## BeCuP in P63mc
rSCAN results
remark: doubtful: it includes the strain energy of another functional's geometry
formation energy: -0.2 eV per atom

## ScGe2 in Cmcm, +2% biaxial strain in the (001) plane, other dimensions held
HSE12s results
calculated band gap: 0.0 eV
experiment: unstrained ScGe2 (Cmcm): band gap = 0 eV (a metal, no gap)